We ran rev-vdW-DF2 on an atomically thin sheet of Se2SnZn (No. 160) (1 ML) (remark: doubtful) and found that its conduction band minimum below the vacuum level is 5.04 eV.
When a neutral O vacancy (next to 1 Ge and 2 Si) in GeSiO4 (P-421m) (24-atom cell, from the pure elements) is calculated with DFT (PBEsol), the defect formation energy is 5.21 eV.
We ran DFT-LDA on LaNi2P2 (No. 139) (remark: doubtful: it includes the strain energy of another functional's geometry) and found that its ΔHf is -1.03 eV atom⁻¹.
When In substituting for Ge in Cd3GeS4 (R3m) (1 in 4) is calculated with rSCAN, the electronic DOS in a window of about ±0.4 eV centered on the Fermi energy is 0.080 states/eV per atom.
When SnCuPF (P4/mmm) is calculated with DFT (PBEsol), the bulk modulus B0 is 78 GPa.
When AsIn2P (No. 166) is calculated with r2SCAN+D3(BJ), the electronic DOS in a window of about ±0.4 eV centered on the Fermi energy is 0.454 states/eV per atom.
We ran r2SCAN meta-GGA on the point defect Ti_{Zr}× in N2TiZr (No. 166) (periodic cell with 28 atoms) and found that its electronic DOS in a window of about ±0.4 eV centered on the Fermi energy is 0.400 states/eV per atom.
We ran PBE+D3 on Bi2SSb2Te5 (No. 6) (remark: doubtful: it includes the strain energy of another functional's geometry) and found that its ΔHf is -0.18 eV atom⁻¹.
When an atomically thin sheet of SSeW is calculated with DFT (PBEsol) (remark: doubtful), the conduction band minimum below the vacuum level is 4.16 eV.
When K2PbSiTe4 (No. 12) is calculated with DFT (PBE), the cell length a is 16.83 angstrom, the b-axis length is 4.215 angstrom, the cell parameter along the c axis is 7.905 angstrom, the crystal density is 4.987 g/cm^3, the mean nearest-neighbour distance is 3.043 angstrom and the lattice angle β of the conventional cell is 102.0 °.
When WS2 (P63/mmc) is calculated with PBE+D3(BJ), the average volume per atom is 17.4 Å3/atom. In the lab, WS2 (P63/mmc) shows a volume of 17.68 Å³/atom (diffraction).
When C2GaV (No. 156) is calculated with PET-OMAD-S (machine-learned potential) (remark: without LO-TO splitting), the highest optical phonon frequency at Γ is 701 cm^-1.